CsCl-type PtSc
functional: PBE0
a-axis lattice constant: 3.287 Å
experiment: a = 3.27 Å (CsCl type)

orthorhombic FeGdO3
functional: HSE06 hybrid DFT
rigidity modulus μ of the isotropic aggregate: 89.5 GPa
E_iso: 233 GPa
effective isotropic Poisson ratio: 0.298
second-order elastic constant C11: 300 GPa
second-order elastic constant C12: 143 GPa
second-order elastic constant C13: 143 GPa

FeO4S (space group Pnma, no. 62)
functional: PBE+D3
remark: D3 may have made this false
a-axis lattice constant: 8.749 Å
b: 6.784 Å
cell length c: 4.825 Å
experiment: a = 8.704, b = 6.801, c = 4.787 Å (293 K, diffraction, on the paper's own axes)

PtSe2 (space group P-3m1, no. 164)
functional: revTPSS
remark: without LO-TO splitting
highest optical phonon frequency at Γ: 223 1/cm

tetragonal CsAuBr3 perovskite (space group I4/mmm)
functional: r2SCANh
mean atomic volume: 35.2 A^3/atom

2H-MoSe2 (space group P6_3/mmc, no. 194)
functional: GGA-PBEsol
electronic contribution to the dielectric constant: 13.4
experiment: electronic permittivity 17.1 (2H, in the basal plane, infrared reflectivity)

1T-PtS2 (space group P-3m1, no. 164)
functional: PBE+D3
a-axis lattice constant: 3.583 Å
cell length c: 4.662 Å
experiment: a = 3.54, c = 5.02 Å (CdI2 type (C6))

Au3Hf (space group Pmmn, no. 59)
functional: PBE+D3
ΔH_f: -0.50 eV per atom

Y2Mo4O15 (space group P21/c)
functional: GGA-PBEsol
a-axis lattice constant: 6.768 Å
b: 9.587 Å
cell length c: 10.599 Å
∠(a, c): 105.11 deg
experiment: a = 6.811, b = 9.583, c = 10.512 Å (monoclinic, single crystal, 293 K, single-crystal X-ray diffraction, on the paper's own axes)

LiMgO4P (space group Pnma, no. 62)
functional: r2SCAN+rVV10
ΔH_f: -2.81 eV per atom

Pb3Sc5 (space group P6_3/mcm, no. 193)
functional: revPBE+D3
mean atomic volume: 23.2 A^3/atom
experiment: volume 23.90 Å³/atom (diffraction)

stannite Cu2GeSe4Zn
functional: r2SCAN0
ΔH_f: -0.56 eV per atom

alpha-NaO3V
functional: r2SCANh
mean atomic volume: 13.8 A^3/atom
experiment: NaO3V (Cc): volume 13.74 Å³/atom (diffraction)

Pt
functional: HSE06+D3
magnetization M: 0.53 Bohr magnetons per atom

Ba2CuO6Te (space group C2/m, no. 12)
functional: BLYP
remark: it relaxed far from the starting structure
ΔH_f: -1.78 eV per atom

BiISe (space group Pnma, no. 62)
functional: B3LYP
remark: it relaxed far from the starting structure
mean atomic volume: 46.5 A^3/atom
experiment: volume 32.34 Å³/atom (293 K, diffraction)